DFT results

LaZnPS [R-3m] by HSE06 => lattice constant a 4.368 Å, lattice constant c 33.85 Å, density 4.763 g/cm³, mean distance to the nearest neighbour 2.592 Å, shortest distance between two atoms 2.458 Å
O4 Se1 Sr1 [No. 63], (0 0 1)-oriented surface, d_slab = 11.3 Å by HSE06 => surface energy 0.31 J/m2
In2 Se4 Zn1 [No. 156], atomically thin sheet, 1-layer by rVV10 => formation energy -0.43 eV/atom
Ir3Zn7 [C2/m], (010) surface, 7.7 Å film by optB88-vdW => work function 4.74 eV
Mg4Rh2Ag3 [P-3m1] by OFR2 => formation energy -0.26 eV/atom
ordered Cu₂Mo₀.₅W₀.₅Se₄ [No. 119] by HSE06 => computed band gap 1.50 eV
Nb1 Pd1, (100)-oriented film, about 9 Å thick, orientation given in the ordered crystal's axes, with vanadium in place of the outermost niobium by v2-sregTM (remark: doubtful) => work function 4.34 eV
Ga2SeS, sheet by PBEsol+D3 => computed widest gap near the Fermi level 1.924 eV, computed gap between filled and empty levels 1.924 eV
In1 Sc1 Se3 Zn1 [No. 11], (0 0 1)-oriented surface, d_slab = 9.7 Å by r2SCAN => computed smallest direct gap 1.816 eV
Ga1 Zn1 Zr4 [No. 97], neutral Zr self-interstitial (Zrᵢ), 24-atom host supercell, chemical potentials taken from the elemental phases by PBEsol => formation energy 3.80 eV
Sn5Ge4Si3 [Cm], Tl substituting for Sn (next to 1 Ge and 3 Sn), 1 in 15 by PBEsol => substitution energy 0.60 eV
BaAgGa3 [I4mm] by r2SCAN => computed band gap 0.00 eV
Cu2 Ga1 Y2 [No. 71], (1 0 0)-oriented surface, d_slab = 8.2 Å by BEEF-vdW (remark: doubtful: it includes the strain energy of another functional's geometry) => surface energy 1.23 J/m2
Mo1 O8 Ti1 V2 [No. 35] by PBEsol => longitudinal speed of sound in a polycrystal 8.491 km/s, transverse speed of sound in a polycrystal 4.529 km/s, elastic Debye temperature 695.0 K
Ag1 Au1 Ni2 Pb4 [No. 10] by HSE06 => density of states within about 0.4 eV of the Fermi level 0.457 states/eV per atom
Hf1 O6 Pt1 Sr2 [No. 12] by HSE06 => lattice constant a 9.805 Å, lattice constant b 5.655 Å, lattice constant c 5.708 Å
ordered CdS₀.₄Se₀.₆ [No. 160], (112̄0)-oriented surface, d_slab = 6.3 Å by vdW-DF3-opt2 => ionization potential 5.87 eV
TaWGe2Si2 [P4/mmm], neutral Ge-on-W antisite, 24-atom cell, from the pure elements by r2SCAN+SOC (remark: doubtful: it includes the strain energy of another functional's geometry) => formation energy 4.60 eV
ordered Cd₀.₆Zn₀.₄Se₀.₂Te₀.₈ [No. 160], (112̄0)-oriented surface, d_slab = 8.8 Å by rev-vdW-DF2 (remark: doubtful: it includes the strain energy of another functional's geometry) => surface energy 0.32 J/m2
monoclinic BaBiO3 [C2/m], Mo substituting for Bi (site 1 of 2), 1 in 6 by PBEsol => lattice constant a 10.71 Å, lattice constant b 6.099 Å, lattice constant c 6.182 Å, mean distance from the doped site to its 6 nearest neighbours 1.946 Å, change in volume per atom -0.305 %
Ge2 Pd1 Sr1 Zn1 [No. 119] by HSE06 => density of states within about 0.4 eV of the Fermi level 0.268 states/eV per atom
Cu3 Sc2 [No. 139] by PBEsol => density of states within about 0.4 eV of the Fermi level 0.636 states/eV per atom, shear modulus (Hill average) 39.91 GPa, Young's modulus (Hill average) 106.5 GPa, elastic constant C11 133.1 GPa, elastic constant C12 101.9 GPa, elastic constant C13 87.39 GPa
Au1 Nb1 [No. 123] by PET-OMat-S (machine-learned potential) => bulk modulus 174 GPa
Cd6 Hg1 S5 Se2 [No. 160], neutral Se-site vacancy (VSe) (next to 1 Cd and 3 Hg), 42-atom host supercell, chemical potentials taken from the elemental phases by PBEsol => formation energy 1.53 eV
Bi1 Mn1 Se3 [No. 11] by HSE06 => magnetic moment 0.76 μB/atom
As2 Sc3 Te1 [No. 12] by r2SCAN => volume 22.1 Å³/atom
Mo1 S3 Te1 V1 [No. 187], Re replacing Mo (Re_Mo) (next to 6 S), substitution level 1/6 by PBEsol+DMFT => largest lasting moment of a d shell in the paramagnet 0.529 μB, largest instantaneous moment of a d shell 1.843 μB
Mo1 P1 [No. 156], W replacing Mo (WMo), substitution level 1/18 by r2SCAN+SOC (remark: doubtful: it includes the strain energy of another functional's geometry) => substitution energy 0.60 eV
Ag3 Pt1 [No. 221], (3 1 1)-oriented surface, d_slab = 3.6 Å by r2SCAN (remark: doubtful) => density of states within about 0.2 eV of the Fermi level 0.356 states/eV per atom
Bi2 Mn1 Sc3 Zr3 [No. 189] by r2SCAN => density of states within about 0.4 eV of the Fermi level 0.802 states/eV per atom, spin polarisation near the Fermi level 36.90 %, largest spin moment on one atom 2.984 μB
SrZnO2 [Pna21] by PBEsol => computed band gap 2.05 eV [measured: SrZnO2 (Pnma): band gap 3.95 eV (nanostructure, optical absorption edge)]
CsBeF3 [P212121], (100) surface, 7.2 Å film by HSE06 => ionization potential 8.62 eV